Calculated properties

According to HSE06+D3(BJ), HfZr2Se6 [P-31c] (+2% biaxial strain in the (0001) plane) has a calculated VBM–CBM gap of 1.09 eV. According to MS1, LiFeI4 [P2/m] (spins alternating (100) planes) (remark: doubtful: a label or description may not fit the structure that was computed) has a calculated VBM–CBM gap of 0.42 eV. At the HISS level, ZrB₁₂ [Fm3̄m, #225] shows a cell volume per atom of 7.6 Å^3/atom. In the lab, it shows a volume of 7.82 Å³/atom (293 K, diffraction). According to DFT-HSE06, YIn3N4 [Pm-3m] has a calculated minimum direct band gap of 0.898 eV. At the MACE-MPA-0 (machine-learned potential) level, ordered Mg₀.₂Zn₀.₈S₀.₂Se₀.₈ [R3m, #160] ((101̄0) plane strained biaxially by -0.75%) shows a cell volume per atom of 23.5 Å^3/atom. According to DFT-PBEsol, SrTlO₆Cl [P312, #149] has a bulk elastic modulus of 87 GPa. According to r2SCAN+D3(BJ), ordered W₀.₅Mo₀.₅S₀.₅SeTe₀.₅ [P3m1, #156] ((0001) plane strained biaxially by +1%) has a cell parameter a of 3.354 Å, a c of 26.19 Å, a density of 7.774 g/cc, an average nearest-neighbour interatomic distance of 2.556 Å, a minimum distance from Se to its nearest neighbors of 2.538 Å and a longest Se bond length in the first coordination shell of 2.542 Å. At the PET-OMat-S (machine-learned potential) level, Cs₂K₂HfSe₄ [C222, #21] shows a cell volume per atom of 51.3 Å^3/atom.